Simulation summary

## CdIn2Se4 (P-42m), +6.75% shear strain between [110] and [001]
HSE06@PBE results
calculated lowest direct bandgap: 1.501 eV
expt.: unstrained CdIn2Se4 (α, P-42m): smallest direct gap 1.65 eV (thermoreflectance)

## Ru2 Ta1 Ti1 (No. 225), at a pressure of 6 GPa
revPBE results
remark: without LO-TO splitting
ω$_{max}$(Γ): 228 1/cm

## Hf5 S2 Se8 (No. 164)
PBE+D3(BJ) results
remark: doubtful: the gap is so narrow that the bands may be inverted
m$_h$* (harmonic average over directions): 0.260 m_e

## hafnium nitride (No. 225), keeping the TiN lattice
GGA-PBEsol results
remark: without LO-TO splitting
ω$_{max}$(Γ): 715 1/cm

## Ag7In3 (P3m1), +0.8% uniaxial strain along [0001]
GGA-PBE results
DOS within ~0.2 eV of E$_F$: 0.344 states/eV per atom

## Ag1 Cu1 Zr4 (No. 12), biaxial ε$_∥$ = +1.5%, (010) plane
r²SCAN results
a: 12.13 Å
b lattice parameter: 3.206 Å
c lattice constant: 6.626 Å
density: 7.178 g cm⁻³
mean NN distance: 2.931 Å
shortest Cu–neighbor distance in the first coordination shell: 2.907 Å

## laitakarite (Bi$_4$Se$_3$), (11$\bar{2}$0)-plane biaxial strain: +3%, cell clamped out of plane
GFN1-xTB (tight binding) results
energy relative to the unstrained structure: 22.05 meV atom⁻¹
average in-plane stress (σ$_{xx}$ + σ$_{yy}$)/2 (tensile > 0): 3.590 GPa

## EuAl2B2O7 (R-3c)
PBE+U results
a: 4.959 Å
c lattice constant: 48.65 Å

## orthorhombic tridymite (silica) (No. 20), biaxial ε$_∥$ = +1.2%, (001) plane
GGA-PBE results
a: 5.109 Å
b lattice parameter: 9.030 Å
c lattice constant: 8.390 Å
density: 2.062 g cm⁻³
mean NN distance: 1.620 Å
shortest Si–neighbor distance in the first coordination shell: 1.616 Å
expt.: SiO2 (C2221): a = 5.034, b = 8.755, c = 8.212 Å (diffraction, on the paper's own axes); unstrained SiO2 (α-tridymite, C2221): density 2.26 g/cm³

## tungsten digermanide (No. 139), at a pressure of 3 GPa
GGA-PBEsol results
DOS within ~0.2 eV of E$_F$: 0.271 states/eV per atom
Fermi-surface average of v$_F$: 4.679 10⁵ m/s

## In3AlP4 (P3m1)
RPBE results
enthalpy of formation: -0.32 eV atom⁻¹

## hexagonal GST-147, biaxial ε$_∥$ = -0.5%, (0001) plane
rev-vdW-DF2 results
a: 4.283 Å
c lattice constant: 23.78 Å
density: 6.387 g cm⁻³
mean NN distance: 3.027 Å
shortest Ge–neighbor distance in the first coordination shell: 2.996 Å
longest Ge–X distance (X = first-shell neighbor): 2.996 Å
expt.: unstrained GeSb4Te7 (hexagonal, P-3m1): a = 4.21, c = 23.65 Å; unstrained GeSb4Te7 (trigonal, P-3m1): density 6.503 g/cm³ (calculated from lattice parameters)

## Bi1 La1 Rb1 (No. 139)
GGA-PBE results
volume per atom: 44.5 A^3/atom

## Hf1 O8 Zr3 (No. 12)
r²SCAN results
density: 6.291 g cm⁻³
mean NN distance: 2.090 Å
a: 9.710 Å
b lattice parameter: 6.493 Å
c lattice constant: 4.858 Å
lattice angle β of the conventional cell: 90.07 °

## Al2 C3 Zr5 (No. 166)
GGA-PBEsol results
elastic stiffness constant C$_{33}$: 248.5 GPa
elastic stiffness constant C$_{44}$: 100.0 GPa
Poisson's ratio (Voigt–Reuss–Hill average): 0.204
aggregate compressional wave velocity V$_P$: 7.100 km/s
transverse acoustic velocity v$_T$ in polycrystalline form: 4.328 km/s
Debye temperature (elastic): 562.6 K

## As2 Ga5 P2 Sb1 (No. 119)
GFN1-xTB (tight binding) results
volume per atom: 24.3 A^3/atom